Calculated properties

We ran r²SCAN on Ag2LaSi2 (I4/mmm) and found that its λ is 0.24, its relative contribution of the three lowest phonon branches to λ is 20 %, its superconducting transition temperature is 0.00 K, its Tc (anisotropic) is 0.00 K, its phonon-enhanced Sommerfeld coefficient is 3.7 mJ/(K² mol of formula units) and its D(EF) including both spins is 0.26 per eV per atom.
We ran r²SCAN on Cu4NbTi (Immm) and found that its λ is 0.34, its relative contribution of the three lowest phonon branches to λ is 16 %, its superconducting transition temperature is 0.00 K, its Tc (anisotropic) is 0.24 K, its phonon-enhanced Sommerfeld coefficient is 7.8 mJ/(K² mol of formula units) and its D(EF) including both spins is 0.41 per eV per atom.
We ran r²SCAN on B2 CuSc (Pm-3m) and found that its λ is 0.49, its relative contribution of the three lowest phonon branches to λ is 71 %, its superconducting transition temperature is 0.67 K, its Tc (anisotropic) is 0.72 K, its critical temperature Tc estimated with McMillan's equation is 0.81 K and its critical temperature Tc estimated with the Allen–Dynes equation is 0.83 K. Experiment gives CuSc (Pm-3m) a superconducting temperature of 0.47 K (CsCl type).
When barium monogermanide (Cmcm) is calculated with r²SCAN, the λ is 0.18, the relative contribution of the three lowest phonon branches to λ is 24 %, the superconducting transition temperature is 0.00 K, the Tc (anisotropic) is 0.00 K, the phonon-enhanced Sommerfeld coefficient is 1.4 mJ/(K² mol of formula units) and the D(EF) including both spins is 0.25 per eV per atom.
When CsCl-type AlIr is calculated with PBEsol + spin-orbit coupling, the λ is 0.10, the relative contribution of the three lowest phonon branches to λ is 84 %, the superconducting transition temperature is 0.00 K, the Tc (anisotropic) is 0.00 K, the phonon-enhanced Sommerfeld coefficient is 1.0 mJ/(K² mol of formula units) and the D(EF) including both spins is 0.20 per eV per atom.
We ran r²SCAN on α-tungsten monoboride and found that its λ is 0.47, its relative contribution of the three lowest phonon branches to λ is 25 %, its superconducting transition temperature is 1.2 K, its Tc (anisotropic) is 1.4 K, its critical temperature Tc estimated with McMillan's equation is 1.5 K and its critical temperature Tc estimated with the Allen–Dynes equation is 1.5 K. In the lab, WB (I41/amd) shows a superconducting temperature of 4.3 K (by magnetic measurements).
When anti-Th3P4-type La4Sb3 is calculated with PBEsol + spin-orbit coupling, the λ is 0.55, the relative contribution of the three lowest phonon branches to λ is 10 %, the superconducting transition temperature is 1.2 K, the Tc (anisotropic) is 1.3 K, the critical temperature Tc estimated with McMillan's equation is 1.4 K and the critical temperature Tc estimated with the Allen–Dynes equation is 1.4 K. As measured, La4Sb3 (I-43d) has a superconducting temperature of 0.25 K (anti-Th3P4 type).
When Sn3PtBa (I4mm) is calculated with r²SCAN, the λ is 0.33, the relative contribution of the three lowest phonon branches to λ is 28 %, the superconducting transition temperature is 0.00 K, the Tc (anisotropic) is 0.00 K, the phonon-enhanced Sommerfeld coefficient is 5.0 mJ/(K² mol of formula units) and the D(EF) including both spins is 0.32 per eV per atom.
When Y3Ni4B4C3 (I4/mmm) is calculated with r²SCAN, the λ is 0.32, the relative contribution of the three lowest phonon branches to λ is 14 %, the superconducting transition temperature is 0.00 K, the Tc (anisotropic) is 0.57 K, the phonon-enhanced Sommerfeld coefficient is 14 mJ/(K² mol of formula units) and the D(EF) including both spins is 0.32 per eV per atom.
When Zr3HfN (Pm-3m) is calculated with r²SCAN, the λ is 0.52, the relative contribution of the three lowest phonon branches to λ is 32 %, the superconducting transition temperature is 1.5 K, the Tc (anisotropic) is 1.8 K, the critical temperature Tc estimated with McMillan's equation is 1.7 K and the critical temperature Tc estimated with the Allen–Dynes equation is 1.7 K.
We ran r²SCAN on NdPdP (P63/mmc) and found that its λ is 0.26, its relative contribution of the three lowest phonon branches to λ is 15 %, its SC transition temperature with 4f magnetism ignored is 0.00 K, its anisotropic superconducting Tc neglecting 4f magnetic moments is 0.00 K, its phonon-enhanced Sommerfeld coefficient is 2.6 mJ/(K² mol of formula units) and its D(EF) including both spins is 0.29 per eV per atom.
When La5B2N6 (C2/m) is calculated with r²SCAN, the λ is 0.24, the relative contribution of the three lowest phonon branches to λ is 8 %, the superconducting transition temperature is 0.00 K, the Tc (anisotropic) is 0.00 K, the phonon-enhanced Sommerfeld coefficient is 3.5 mJ/(K² mol of formula units) and the D(EF) including both spins is 0.09 per eV per atom.
When Hf2TlC (P63/mmc) is calculated with r²SCAN, the λ is 0.17, the relative contribution of the three lowest phonon branches to λ is 13 %, the superconducting transition temperature is 0.00 K, the Tc (anisotropic) is 0.00 K, the phonon-enhanced Sommerfeld coefficient is 2.4 mJ/(K² mol of formula units) and the D(EF) including both spins is 0.22 per eV per atom.
We ran r²SCAN on Zn2PdCa2 (Immm) and found that its λ is 0.42, its relative contribution of the three lowest phonon branches to λ is 44 %, its superconducting transition temperature is 0.29 K, its Tc (anisotropic) is 0.44 K, its critical temperature Tc estimated with McMillan's equation is 0.36 K and its critical temperature Tc estimated with the Allen–Dynes equation is 0.37 K.
When AlCu (C2/m) is calculated with r²SCAN, the λ is 0.24, the relative contribution of the three lowest phonon branches to λ is 45 %, the superconducting transition temperature is 0.00 K, the Tc (anisotropic) is 0.00 K, the phonon-enhanced Sommerfeld coefficient is 1.4 mJ/(K² mol of formula units) and the D(EF) including both spins is 0.23 per eV per atom.
We ran r²SCAN on Hf3Si2 (P4/mbm) and found that its λ is 0.40, its relative contribution of the three lowest phonon branches to λ is 20 %, its superconducting transition temperature is 0.34 K, its Tc (anisotropic) is 0.45 K, its critical temperature Tc estimated with McMillan's equation is 0.39 K and its critical temperature Tc estimated with the Allen–Dynes equation is 0.40 K.
We ran PBEsol + spin-orbit coupling on Ta5Se2 (I4/mmm) and found that its λ is 0.52, its relative contribution of the three lowest phonon branches to λ is 27 %, its superconducting transition temperature is 1.2 K, its Tc (anisotropic) is 1.5 K, its critical temperature Tc estimated with McMillan's equation is 1.3 K and its critical temperature Tc estimated with the Allen–Dynes equation is 1.4 K.
When ScTe4 (P4/mcc) is calculated with PBEsol + spin-orbit coupling, the λ is 0.42, the relative contribution of the three lowest phonon branches to λ is 16 %, the superconducting transition temperature is 0.29 K, the Tc (anisotropic) is 0.31 K, the critical temperature Tc estimated with McMillan's equation is 0.34 K and the critical temperature Tc estimated with the Allen–Dynes equation is 0.34 K.
When PtRhMg4Si2 (P-6m2) is calculated with PBEsol + spin-orbit coupling, the λ is 0.17, the relative contribution of the three lowest phonon branches to λ is 24 %, the superconducting transition temperature is 0.00 K, the Tc (anisotropic) is 0.00 K, the phonon-enhanced Sommerfeld coefficient is 3.9 mJ/(K² mol of formula units) and the D(EF) including both spins is 0.17 per eV per atom.
When Sc5AsSe4 (Immm) is calculated with r²SCAN, the λ is 0.63, the relative contribution of the three lowest phonon branches to λ is 22 %, the superconducting transition temperature is 3.1 K, the Tc (anisotropic) is 3.5 K, the critical temperature Tc estimated with McMillan's equation is 3.4 K and the critical temperature Tc estimated with the Allen–Dynes equation is 3.5 K.
When Hf2PSe2 (R-3m) is calculated with PBEsol + spin-orbit coupling, the λ is 0.39, the relative contribution of the three lowest phonon branches to λ is 36 %, the superconducting transition temperature is 0.20 K, the Tc (anisotropic) is 0.22 K, the critical temperature Tc estimated with McMillan's equation is 0.23 K and the critical temperature Tc estimated with the Allen–Dynes equation is 0.23 K.
We ran r²SCAN on Al5IrY (P4/mmm) and found that its λ is 0.25, its relative contribution of the three lowest phonon branches to λ is 26 %, its superconducting transition temperature is 0.00 K, its Tc (anisotropic) is 0.00 K, its phonon-enhanced Sommerfeld coefficient is 4.8 mJ/(K² mol of formula units) and its D(EF) including both spins is 0.23 per eV per atom.
When Zr2Ti2C3 (C2/m) is calculated with r²SCAN, the λ is 0.28, the relative contribution of the three lowest phonon branches to λ is 18 %, the superconducting transition temperature is 0.00 K, the Tc (anisotropic) is 0.00 K, the phonon-enhanced Sommerfeld coefficient is 7.9 mJ/(K² mol of formula units) and the D(EF) including both spins is 0.37 per eV per atom.
We ran PBEsol + spin-orbit coupling on Bi3Ba (Pm-3m) and found that its λ is 1.35, its relative contribution of the three lowest phonon branches to λ is 57 %, its superconducting transition temperature is 4.8 K, its Tc (anisotropic) is 4.8 K, its critical temperature Tc estimated with McMillan's equation is 4.7 K and its critical temperature Tc estimated with the Allen–Dynes equation is 5.1 K. In the lab, Bi3Ba (tetragonal, P4/mmm) shows a superconducting temperature of 5.8 K.
We ran r²SCAN on L12 Pt3Ti (Pm-3m) and found that its λ is 0.10, its relative contribution of the three lowest phonon branches to λ is 30 %, its superconducting transition temperature is 0.00 K, its Tc (anisotropic) is 0.00 K, its phonon-enhanced Sommerfeld coefficient is 2.7 mJ/(K² mol of formula units) and its D(EF) including both spins is 0.26 per eV per atom.
We ran r²SCAN on Sr5Al9 (R-3m) and found that its λ is 0.34, its relative contribution of the three lowest phonon branches to λ is 6 %, its superconducting transition temperature is 0.00 K, its Tc (anisotropic) is 0.00 K, its phonon-enhanced Sommerfeld coefficient is 17 mJ/(K² mol of formula units) and its D(EF) including both spins is 0.38 per eV per atom.
We ran r²SCAN on Sc3GeSe2 (Immm) and found that its λ is 0.22, its relative contribution of the three lowest phonon branches to λ is 13 %, its superconducting transition temperature is 0.00 K, its Tc (anisotropic) is 0.00 K, its phonon-enhanced Sommerfeld coefficient is 5.4 mJ/(K² mol of formula units) and its D(EF) including both spins is 0.31 per eV per atom.
We ran PBEsol + spin-orbit coupling on Sc2AsTe (P6_3/mmc) and found that its λ is 0.21, its relative contribution of the three lowest phonon branches to λ is 14 %, its superconducting transition temperature is 0.00 K, its Tc (anisotropic) is 0.00 K, its phonon-enhanced Sommerfeld coefficient is 5.9 mJ/(K² mol of formula units) and its D(EF) including both spins is 0.52 per eV per atom.
We ran PBEsol + spin-orbit coupling on L10 AuAg and found that its λ is 0.16, its relative contribution of the three lowest phonon branches to λ is 66 %, its superconducting transition temperature is 0.00 K, its Tc (anisotropic) is 0.00 K, its phonon-enhanced Sommerfeld coefficient is 1.5 mJ/(K² mol of formula units) and its D(EF) including both spins is 0.28 per eV per atom.
We ran r²SCAN on Zn3CuPd2 (P4/mmm) and found that its λ is 0.25, its relative contribution of the three lowest phonon branches to λ is 41 %, its superconducting transition temperature is 0.00 K, its Tc (anisotropic) is 0.00 K, its phonon-enhanced Sommerfeld coefficient is 4.3 mJ/(K² mol of formula units) and its D(EF) including both spins is 0.24 per eV per atom.
We ran r²SCAN on body-centered cubic vanadium and found that its λ is 1.75, its superconducting transition temperature is 25 K, its Tc (anisotropic) is 25 K, its critical temperature Tc estimated with McMillan's equation is 22 K, its critical temperature Tc estimated with the Allen–Dynes equation is 25 K and its superconducting gap parameter Δ is 5.0 meV. As measured, V (Im-3m) has an electron–phonon coupling constant of 0.6 (empirical, from tunnelling, Tc and specific heat) and a superconducting temperature of 5.31 K.
We ran PBEsol + spin-orbit coupling on MgPt5P (P4/mmm) and found that its λ is 0.25, its relative contribution of the three lowest phonon branches to λ is 27 %, its superconducting transition temperature is 0.00 K, its Tc (anisotropic) is 0.00 K, its phonon-enhanced Sommerfeld coefficient is 9.2 mJ/(K² mol of formula units) and its D(EF) including both spins is 0.45 per eV per atom.